Task: estimate the r2SCAN result for AgCu2AsSe4 (space group No. 42).
Answer: cell length a 8.212 Å, unit-cell parameter b 8.215 Å, c lattice constant 10.80 Å, ρ 5.706 g cm⁻³, average nearest-neighbor distance 2.430 Å and average bond length from Se to its 4 closest atoms 2.462 Å

Q: What does r2SCAN give for an As-on-S substitution in CuAlSTe (space group No. 24) (1 in 8)?
A: The cell length a is 5.655 Å, the unit-cell parameter b is 5.702 Å, the c lattice constant is 11.32 Å, the ⟨d_NN⟩ (dopant site, 4-fold coordination) is 2.388 Å and the per-atom volume change ΔV/V_0 is 0.898 %.

Task: estimate the r2SCAN result for Ag2CdSnS3Se (space group No. 8).
Answer: cell length a 8.258 Å, unit-cell parameter b 8.146 Å and c lattice constant 7.295 Å

Q: What does r2SCAN give for a Ni-on-Cu substitution in LaYPdCu intermetallic (space group No. 216) (1 in 8)?
A: The cell length a is 7.147 Å, the ⟨d_NN⟩ (dopant site, 8-fold coordination) is 3.046 Å and the per-atom volume change ΔV/V_0 is -0.484 %.

Task: estimate the HSE06 result for BaMg2As2 (space group I4/mmm).
Answer: cell length a 4.328 Å, c lattice constant 13.77 Å, ρ 4.323 g cm⁻³, average nearest-neighbor distance 2.855 Å and shortest interatomic distance 2.672 Å

Task: estimate the r2SCAN+rVV10 result for the platinum niobium telluride PtNb2Te6 (space group No. 12).
Answer: cell length a 13.75 Å, unit-cell parameter b 3.573 Å and c lattice constant 11.27 Å

Task: estimate the r2SCAN result for an As-on-Se substitution (site 2 of 3) in Cd8SSe3Te4 (space group No. 156) (1 in 9).
Answer: cell length a 4.447 Å, c lattice constant 29.39 Å, ⟨d_NN⟩ (dopant site, 4-fold coordination) 2.592 Å and per-atom volume change ΔV/V_0 -0.200 %

Q: What does r2SCAN give for a Sn-on-Al substitution (site 1 of 5) in WMoAl10 intermetallic (space group No. 149) (1 in 30)?
A: The cell length a is 4.897 Å, the c lattice constant is 8.855 Å, the ⟨d_NN⟩ (dopant site, 12-fold coordination) is 2.847 Å and the per-atom volume change ΔV/V_0 is 1.595 %.

Task: estimate the r2SCAN result for Y8GeP3S4 (space group No. 166).
Answer: cell length a 7.978 Å and c lattice constant 19.52 Å

Task: estimate the r2SCAN result for haydeeite (MgH6Cu3O6Cl2).
Answer: cell length a 6.230 Å and c lattice constant 5.776 Å
In the lab, it shows a = 6.273, c = 5.747 Å (293 K, diffraction).

Q: What does r2SCAN give for a Sc-on-Zn substitution (site 1 of 8) in zinc sulfide (space group No. 156) (1 in 24)?
A: The cell length a is 3.825 Å, the c lattice constant is 25.05 Å, the ⟨d_NN⟩ (dopant site, 4-fold coordination) is 2.483 Å and the per-atom volume change ΔV/V_0 is 1.373 %.

Q: What does r2SCAN give for Sc3In7 intermetallic (space group No. 2)?
A: The cell length a is 4.414 Å, the unit-cell parameter b is 6.306 Å and the c lattice constant is 8.554 Å.

Task: estimate the PBEsol result for Mn substituting for Fe in FeIrPt6 (space group C2/m) (1 in 4).
Answer: cell length a 5.458 Å, unit-cell parameter b 5.459 Å, c lattice constant 8.277 Å, ⟨d_NN⟩ (dopant site, 12-fold coordination) 2.702 Å and per-atom volume change ΔV/V_0 0.095 %

Q: What does r2SCAN give for MgCdZn4Te6 (space group P1)?
A: The cell length a is 4.404 Å, the unit-cell parameter b is 8.852 Å and the c lattice constant is 9.877 Å.

Task: estimate the HSE06+D3 result for WMoSTe2Se (space group No. 6).
Answer: cell length a 5.751 Å, unit-cell parameter b 3.340 Å, c lattice constant 7.174 Å, ρ 7.954 g cm⁻³, average nearest-neighbor distance 2.512 Å and average bond length from Se to its 3 closest atoms 2.509 Å

Task: estimate the r2SCAN result for an Y-on-Lu substitution in LuAuAl intermetallic (space group No. 157) (1 in 9).
Answer: cell length a 7.144 Å, c lattice constant 4.052 Å, ⟨d_NN⟩ (dopant site, 11-fold coordination) 3.134 Å and per-atom volume change ΔV/V_0 0.568 %